Calculated properties

orthorhombic YRh2B2C (Fmmm, no. 69)
functional: PBEsol+DMFT
max. long-lived d moment (PM state): 0.007 Bohr magnetons
largest unscreened (instantaneous) d-shell local moment: 1.227 Bohr magnetons
effective mass enhancement: 1.060

tetragonal HfZrPd12In2 (I4/mmm, no. 139)
functional: r2SCAN+SOC
remark: doubtful: it includes the strain energy of another functional's geometry
formation energy from the elements: -0.72 eV/atom

trigonal Ti2Mo2S7Te (P3m1, no. 156), titanium-site bismuth (Bi_Ti) (3-fold site), substituted fraction x = 1/8
functional: OFR2
density of states N(E) averaged over approximately E_F ± 0.4 eV: 0.321 states/eV per atom
spin polarisation near the Fermi level: 6.44 %
max. atomic spin moment m_s: 0.282 Bohr magnetons

orthorhombic UFe2B6 (Immm, no. 71), iron-site nickel (Ni_Fe), 25% Ni substitution
functional: rVV10
density of states N(E) averaged over approximately E_F ± 0.4 eV: 0.701 states/eV per atom
spin polarisation near the Fermi level: 21.91 %
total spin moment m_s of the cell: 2.606 Bohr magnetons
max. atomic spin moment m_s: 1.137 Bohr magnetons

monoclinic Sc6Sb2As3Te (C2/m, no. 12), neutral scandium vacancy defect (Vac_Sc) (next to 3 As, 1 Sb and 2 Te), periodic cell with 36 atoms
functional: HSE06 hybrid DFT
density of states N(E) averaged over approximately E_F ± 0.4 eV: 0.113 states/eV per atom

TiNiSi (P-62m)
functional: SevenNet-0 (machine-learned potential)
formation energy from the elements: -0.86 eV/atom

trigonal GaBPSb (P3m1, no. 156), neutral antimony vacancy defect (Vac_Sb), periodic cell with 36 atoms
functional: HSE06 hybrid DFT
theoretical largest E_g near the Fermi energy: 0.389 eV
theoretical energy of the lowest unoccupied state relative to the highest occupied state: 0.061 eV
total spin moment m_s of the cell: 1 Bohr magnetons
max. atomic spin moment m_s: 0.118 Bohr magnetons

tetragonal PtAuCuIn (I-4m2, no. 119), (100)-oriented surface, 8.0-Å-thick slab
functional: GGA-PBEsol
E_vac − E_F: 4.59 eV

monoclinic Ag2GeTe3 (Cc, no. 9), germanium-site niobium (Nb_Ge), substituted fraction x = 1/6
functional: PBE0
total spin moment m_s of the cell: 1 Bohr magnetons
max. atomic spin moment m_s: 0.689 Bohr magnetons

Hf2PdGe2 (P4/mbm)
functional: BEEF-vdW
density of states N(E) averaged over approximately E_F ± 0.4 eV: 0.403 states/eV per atom

orthorhombic V15W (Cmmm, no. 65), vanadium-site titanium (Ti_V) (site 4 of 7), 6.67% Ti substitution
functional: r2SCAN meta-GGA
cell parameter a: 6.016 Å
b: 8.587 Å
unit-cell parameter c: 8.449 Å
mean dopant-site bond length (CN = 8): 2.638 Å
change in cell volume per atom: 1.615 %

rhombohedral Ge7C (R3m, no. 160), neutral carbon vacancy defect (Vac_C), 32-atom simulation cell, -1.6% equibiaxial strain parallel to (111)
functional: GGA-PBEsol
density of states N(E) averaged over approximately E_F ± 0.4 eV: 0.302 states/eV per atom

tetragonal Rb2TiF5 (P4/mmm, no. 123), fluorine-site oxygen (O_F) (2-fold site), substituted fraction x = 1/20
functional: DFT-LDA
remark: doubtful: it includes the strain energy of another functional's geometry
substitution energy: -0.93 eV

TiCoAgAl (P4mm)
functional: GGA-PBEsol
Θ_D (elastic): 385.5 K

PbCdSn2S4 (Pm)
functional: GLLB-SC
electron effective mass: 0.23 m0

KBrF4 (I4/mcm), Cs substituting for K, 1 in 4
functional: HSE06 hybrid DFT
substitution energy: 0.09 eV

TiAl3-type VPt3
functional: DFT-LDA
density of states N(E) averaged over approximately E_F ± 0.4 eV: 0.977 states/eV per atom
spin polarisation near the Fermi level: 15.87 %
max. atomic spin moment m_s: 0.518 Bohr magnetons
measured: VPt3 (phase not stated): ordered moment 1 μB (for V, 1.7 K, atomically ordered)

Ca2La2Pd2CuAg (Cm)
functional: GGA-PBEsol
formation energy from the elements: -0.46 eV/atom

rhombohedral Mn3Co3Si2 (R3m, no. 160), (11-20)-oriented surface, 5.9-Å-thick slab
functional: GGA-PBEsol
remark: doubtful: the cells may be in different spin or electronic states, so their differences needn't come from the stated change
E_vac − E_F: 4.86 eV

rhombohedral HfTiNi2 (R-3m, no. 166), (11-20)-oriented surface, 4.1-Å-thick slab
functional: HSEsol
E_vac − E_F: 3.69 eV

rhombohedral BaCaCuAl (R3m, no. 160), aluminum-site indium (In_Al), substituted fraction x = 1/7
functional: GGA-PBEsol
substitution energy: -0.20 eV

tetragonal Ru2Al3 (I4/mmm, no. 139), ruthenium-site sodium (Na_Ru), substituted fraction x = 1/10
functional: HSE06 hybrid DFT
density of states N(E) averaged over approximately E_F ± 0.4 eV: 0.222 states/eV per atom

monoclinic WMo3Se5Te3 (Pm, no. 6), tellurium-site bismuth (Bi_Te) (site 2 of 3), substituted fraction x = 1/6
functional: rVV10
substitution energy: 1.27 eV

monoclinic Ba2FeCu3Ga10 (Cm, no. 8)
functional: MGGAC
density of states N(E) averaged over approximately E_F ± 0.4 eV: 0.344 states/eV per atom

orthorhombic Ca3Cu2O5 (Immm, no. 71), neutral copper vacancy defect (Vac_Cu), pure-element reservoirs, 50-atom supercell
functional: AM05
remark: doubtful: it includes the strain energy of another functional's geometry
formation energy E_f: 1.23 eV

orthorhombic SrHgGeSe4 (Ama2, no. 40), selenium-site phosphorus (P_Se) (site 1 of 3), substituted fraction x = 1/16
functional: HSE06 hybrid DFT
theoretical largest E_g near the Fermi energy: 0.916 eV
theoretical energy of the lowest unoccupied state relative to the highest occupied state: 0.663 eV
total spin moment m_s of the cell: 1 Bohr magnetons
max. atomic spin moment m_s: 0.418 Bohr magnetons
measured: undoped SrHgGeSe4 (Ama2): band gap 2.42 eV (powder)

ScTl2SbTe4 (P2/m), Hg substituting for Tl (site 1 of 2), 1 in 8
functional: r2SCAN meta-GGA
substitution energy: 0.85 eV

monoclinic BaSrSn2Se4 (P2/m, no. 10), selenium-site bismuth (Bi_Se) (next to 1 Ba, 3 Sn and 2 Sr), substituted fraction x = 1/16
functional: HSE06 hybrid DFT
remark: doubtful: it includes the strain energy of another functional's geometry
substitution energy: 2.60 eV

tetragonal Pt2PdNi6 (P42/mnm, no. 136), palladium-site manganese (Mn_Pd), substituted fraction x = 1/4
functional: r2SCAN meta-GGA
density of states N(E) averaged over approximately E_F ± 0.4 eV: 1.014 states/eV per atom
spin polarisation near the Fermi level: -68.40 %
total spin moment m_s of the cell: 26.92 Bohr magnetons
max. atomic spin moment m_s: 3.883 Bohr magnetons

monoclinic GaAl2Sb3 (Cc, no. 9)
functional: r2SCAN meta-GGA
V/N: 29.3 Å³ per atom

cubic Ni4AuS8 (F-43m, no. 216), neutral gold-on-nickel antisite defect (Au_Ni), pure-element reservoirs, 26-atom supercell
functional: r2SCAN meta-GGA
formation energy E_f: 1.99 eV

MoRh2 (Pnma), (100) surface, 4.7 Å film
functional: r2SCAN meta-GGA
surface energy σ: 2.65 J m⁻²